DFT results

PBE predicts that BaCaTe2 (R-3m) has a calculated least direct gap of 2.18 eV.
HSE06 predicts that barium zirconium selenide (Cmcm) has a calculated least direct gap of 1.30 eV.
HSE06 predicts that HfBiO3F (Pc) has a calculated least direct gap of 4.39 eV, a density of 8.90 g/cm³ and an energy above competing phases of 65 meV/atom.
HSE06 gives indium oxide chloride (Pmmn) a calculated least direct gap of 4.10 eV.
HSE06 predicts that OsLaRa2O6 (Fm-3m) has a calculated least direct gap of 2.18 eV, a density of 9.02 g/cm³ and an energy above competing phases of -113 meV/atom.
r²SCAN gives FeCuPb2O4 (C2/c) a calculated least direct gap of 1.46 eV.
r²SCAN predicts that calcium hydroxide chloride (P63mc) has a calculated least direct gap of 6.13 eV.
HSEsol gives Bi2CsBr7 (P-1) a calculated least direct gap of 3.34 eV, a calculated band gap with spin-orbit coupling of 2.69 eV, a density of 4.97 g/cm³ and an energy above competing phases of 6 meV/atom.
r²SCAN gives OsSnCrO6 (P42nm) a calculated least direct gap of 0.34 eV.
HSE06 predicts that BiCs2OF3 (Pmc21) has a calculated least direct gap of 4.15 eV.
HSE06 predicts that copper aluminium disulphide (P3m1) has a calculated least direct gap of 2.76 eV. When CuAlS2 (I-42d) is measured, the band gap is 3.35 eV.
PBE gives PdRbCs5Te2 (I-4m2) a calculated least direct gap of 1.32 eV.
r²SCAN gives CaLi4As2 (R-3m) a calculated least direct gap of 2.27 eV.
HSE06+D3 predicts that BeGeF4 (C2221) has a calculated least direct gap of 6.50 eV, a density of 3.06 g/cm³ and an energy above competing phases of 62 meV/atom.
HSE06 predicts that MgBaH4 (Cmcm) has a calculated least direct gap of 3.59 eV, a density of 3.41 g/cm³ and an energy above competing phases of 5 meV/atom.
HSE06 gives KCN (I4mm) a calculated least direct gap of 6.64 eV.
HSE06 gives NaGeH3 (R3m) a calculated least direct gap of 3.51 eV.
HSE06 gives Ga6P7H3 (P1) a calculated least direct gap of 1.50 eV.
r²SCAN0 predicts that MgSiF6 (R-3) has a calculated least direct gap of 11.91 eV, a density of 3.10 g/cm³ and an energy above competing phases of -72 meV/atom.
HSE06 gives caesium tetrachloropalladate(II) (P4/mmm) a calculated least direct gap of 3.38 eV.
HSE06 gives ZrLiAsS (R3m) a calculated least direct gap of 1.55 eV, a density of 4.38 g/cm³ and an energy above competing phases of 105 meV/atom.
r²SCAN+rVV10 predicts that P2H4O2F2 (Cmme) has a calculated least direct gap of 5.90 eV.
r²SCANh predicts that TaSr2O3N (P42/m) has a calculated least direct gap of 2.02 eV, a calculated band gap with spin-orbit coupling of 2.01 eV, a density of 6.76 g/cm³ and an energy above competing phases of -30 meV/atom.
r²SCAN+U gives Co2Si5O12 (P222) a calculated least direct gap of 3.94 eV.
HSE06 predicts that Be2RbCN3 (Cmcm) has a calculated least direct gap of 2.44 eV.
HSE06 predicts that AgBaBS3 (P-6) has a calculated least direct gap of 3.52 eV.
r²SCAN predicts that MnLi2Ge (F-43m) has a calculated least direct gap of 0.52 eV.
HSEsol predicts that CsGeI2Cl (Cm) has a calculated least direct gap of 1.42 eV, a density of 4.21 g/cm³ and an energy above competing phases of 5 meV/atom.
HSE06 gives CsReF4 (I4/mcm) a calculated least direct gap of 3.41 eV.
HSE06 predicts that HfOSe (R-3m) has a calculated least direct gap of 2.82 eV.
r²SCAN gives HfK2S3 (Cmc21) a calculated least direct gap of 2.40 eV.
HSE06 gives BiBaK (Pnma) a calculated least direct gap of 0.89 eV.